Simulation summary

| compound | space group | system | functional | remark | result | experimental value |
|---|---|---|---|---|---|---|
| Hf₃S₂Se₃Te | Cm | free-standing 2D crystal, thickness 1 layer | HSE06+D3 | - | valence band maximum below the vacuum level 5.54 eV | - |
| hexagonal hafnium diboride(101̄1) surface | - | 19.2 Å thick film | optB88-vdW | doubtful: it includes the strain energy of another functional's geometry | surface energy per unit area 3.15 J m⁻² | - |
| CuAu-type copper indium disulfide | - | - | HSE | - | ΔH_f -0.64 eV per atom | CuInS2 (I-42d): formation enthalpy = -222 kJ/mol (give or take 0.034, from 902 to 1,110 K, by Knudsen-cell mass spectrometry) |
| PbCd3S4 | Pm | neutral Pb vacancy, 32-atom cell, from the pure elements | HSE | - | defect formation energy 1.78 eV | - |